Calculated properties

Task: estimate the DFT-r2SCAN result for Rh₂Ta (Cmmm).
Answer: unit-cell edge length a 3.912 angstrom, lattice parameter b 11.99 angstrom, lattice parameter c 3.808 angstrom, crystal density 14.38 g/cm3, mean nearest-neighbour distance 2.686 angstrom and shortest Ta–neighbor distance in the first coordination shell 2.653 angstrom

Task: estimate the DFT-r2SCAN result for Ca₂BaP₂ (P3̄m1) (-1.5% uniaxial deformation along [112̄0]).
Answer: total (electronic + ionic) dielectric constant 14.1

Q: What does DFT-r2SCAN give for GaAl₆P₄As₃ (R3m)?
A: The hole eff. mass (directional harmonic avg.) is 0.319 m0.

Q: What does MACE-MPA-0 (machine-learned potential) give for Nb₂SrCaBa₂O₉ (P3̄m1)?
A: The ω_max(Γ) of the simulation cell is 813.0 cm^-1.

Task: estimate the PET-OMAD-S (machine-learned potential) result for pyrite-type NiP₂.
Answer: polycrystalline longitudinal sound velocity 7.380 km s⁻¹, transverse wave speed cT in a polycrystalline solid 4.059 km s⁻¹ and Debye temperature ΘD from the average sound velocity 571.0 K

Q: What does vdW-DF give for Au2HgGeTe4 (I-42m) (remark: without LO-TO splitting)?
A: The highest Γ-point phonon frequency is 184 cm^-1.

Q: What does DD-r²SCANH give for InCs₂Cl₅ (I4mm)?
A: The theoretical direct band gap is 7.166 eV.

Task: estimate the DFT (LDA) result for NiCu2Zn (P4/mmm) (remark: doubtful: it includes the strain energy of another functional's geometry).
Answer: ΔEf -0.14 eV atom⁻¹

Q: What does DFT-HSE06 give for TaSb2 (P4/nmm) (remark: doubtful: it includes the strain energy of another functional's geometry)?
A: The ΔEf is 0.13 eV atom⁻¹.

Task: estimate the SevenNet-l3i5 (machine-learned potential) result for RbKI₂O₆ (Pm).
Answer: ΔEf -0.99 eV atom⁻¹

Task: estimate the DFT-HSE06 result for InGa5Al2P8 (R3m).
Answer: theoretical energy gap 1.86 eV

Q: What does DFT-HSE06 give for Cs₂SiCl₅I (I4mm)?
A: The wavenumber of the lowest-lying optical phonon at the Brillouin zone centre (negative if imaginary) is 32.11 cm^-1.

Q: What does SCAN+rVV10 give for MgS (Pmmn)?
A: The volume is 24.0 Å^3/atom.
Experiment gives MgS (Fm-3m) a volume of 17.61 Å³/atom (diffraction).

Task: estimate the PBE0 result for CdS (P6₃mc) (under an applied pressure of 6 GPa).
Answer: theoretical energy gap 3.04 eV
In experiments on CdS (sphalerite, F-43m) at ambient pressure, the band gap is 2.4 eV.

Task: estimate the DFT-PBEsol result for BiFePbSrO₆ (F4̄3m) (remark: not the ground state).
Answer: average DOS within approximately ±0.2 eV of the Fermi level 0.233 states/eV per atom, spin polarisation near the Fermi level -89.13 % and largest local magnetic moment (spin contribution) 2.350 μB

Task: estimate the DFT-r2SCAN result for RhNb (P4/mmm) (under biaxial strain of +1.6% in the (100) plane).
Answer: theoretical energy gap 0.00 eV
Experiment gives unstrained RhNb (L1_0, P4/mmm) a band gap of 0 eV (a metal, no gap).